First-principles data

As measured, PdS2 (Pbca) has a band gap of 0.7 eV. Within HSE06+D3(BJ), 1T-PdS2 in No. 164 is found to have a computed band gap Eg of 0.00 eV.
Within hybrid DFT (HSE06), ordered MgSe0.5S2.5 in No. 15 is found to have a computed band gap Eg of 0.00 eV.
A (001)-oriented surface of Nb1 P1 Ru1 in No. 62 (10.7 Å thick film) was studied in hybrid DFT (HSE06), where its computed band gap Eg equals 0.00 eV.
Within hybrid DFT (HSE06), a (10-10)-oriented surface of Ir1 Rh1 Ta1 in No. 194 (11.4 Å thick film) is found to have a computed band gap Eg of 0.00 eV.
Within hybrid DFT (HSE06), Cs2ZnSnTeSe3 in Cm is found to have a computed band gap Eg of 2.38 eV.
A (100)-oriented surface of Cl4 Cs2 Mg1 in No. 139 (12.6 Å thick film) was studied in N12-SX, where its computed band gap Eg equals 5.15 eV.
Al4 Ni1 in No. 139 was studied in hybrid DFT (HSE06), where its computed band gap Eg equals 0.00 eV.
Within hybrid DFT (HSE06), ordered CaHf1.5Zr0.5Ir2 in No. 21 is found to have a computed band gap Eg of 0.00 eV.
A (11-20)-oriented surface of O1 Sc2 Zr1 in No. 194 (7.9 Å thick film) was studied in DFT-LDA, where its computed band gap Eg equals 0.00 eV.
cubic Li2S was studied in PBEsol+D3(BJ), where its computed band gap Eg equals 3.16 eV.
A (100)-oriented surface of Ag1 Ba2 Sr1 in No. 62 (8.5 Å thick film) was studied in DFT (PBEsol), where its computed band gap Eg equals 0.00 eV.
The (001) surface of Ba2ScO4 in I4/mmm (6.6 Å film) was studied in hybrid DFT (HSE06), where its computed band gap Eg equals 0.00 eV.
Ag2 Ir4 Ni1 in No. 8 was studied in PBEsol+DMFT, where its computed band gap Eg equals 0.00 eV.
Au3 La1 in No. 194 was studied in hybrid DFT (HSE06), where its computed band gap Eg equals 0.00 eV.
Within hybrid DFT (HSE06), a (010)-oriented surface of Cl3 Mn1 Tl1 in No. 62 (7.5 Å thick film) is found to have a computed band gap Eg of 4.56 eV.
When bulk Ge1 S2 (amorphous, glass) is measured, the optical gap is 3.2 eV (approximate). A (100)-oriented surface of Ge1 S2 in No. 43 (11.9 Å thick film) was studied in N12-SX (remark: doubtful: the cells may differ in a second way, such as a distortion that only some of them made, so their differences needn't come from the stated change), where its computed band gap Eg equals 2.82 eV.
Within DFT (PBEsol), In1 S2 Sc1 in No. 166 is found to have a computed band gap Eg of 0.23 eV.
Within HISS, a (110)-oriented surface of Cr1 Cu8 in No. 139 (10.8 Å thick film) is found to have a computed band gap Eg of 0.00 eV.
Within DFT (r2SCAN), the (100) surface of LaPd2GaGe in P4/nmm (4.3 Å film) is found to have a computed band gap Eg of 0.00 eV.
ordered Mg1.5Zn4.5Al in No. 71 was studied in hybrid DFT (HSE06), where its computed band gap Eg equals 0.00 eV.
Within optB86b-vdW, a (110)-oriented surface of Mn1 Ti1 W2 in No. 216 (10.8 Å thick film) is found to have a computed band gap Eg of 0.00 eV.
Within hybrid DFT (HSE06), the (010) surface of Ga2BP3 in Cm (5.4 Å film) is found to have a computed band gap Eg of 0.00 eV.
Within hybrid DFT (HSE06), Au6 Cd2 Mn1 in No. 12 (remark: not the ground state) is found to have a computed band gap Eg of 0.00 eV.
Within r2SCAN+rVV10, O4 Sr2 Zr1 in No. 55 is found to have a computed band gap Eg of 4.02 eV.
A (110)-oriented surface of Ba2 O6 Sb1 Tb1 in No. 225 (6.0 Å thick film) was studied in DFT (PBEsol), where its computed band gap Eg equals 0.00 eV.
Within HISS, the (010) surface of CdHg4SeTe4 in Imm2 (9.1 Å film) is found to have a computed band gap Eg of 1.54 eV.
In experiments on bulk Pd2 Si1 (P-62m), the band gap is 0 eV (a metal, no gap). A (110)-oriented surface of Pd2 Si1 in No. 225 (12.0 Å thick film) was studied in hybrid DFT (HSE06), where its computed band gap Eg equals 0.00 eV.
Li1 Lu1 S1 Se1 in No. 1 was studied in r2SCAN+rVV10, where its computed band gap Eg equals 2.07 eV.
Within MS1, Cd2SnSiP4 in I-4 is found to have a computed band gap Eg of 1.67 eV.
Within r2SCAN+SOC, a (100)-oriented surface of B1 Ir2 Zn2 in No. 127 (5.7 Å thick film) is found to have a computed band gap Eg of 0.00 eV.
An isolated sheet of Hf1 S2 Se2 V1 in No. 6 (2-layer-thick film) was studied in HSE06+D3(BJ), where its computed band gap Eg equals 0.00 eV.
B4 Os1 Pu1 in No. 65 was studied in HSE12s (remark: not the ground state), where its computed band gap Eg equals 0.00 eV.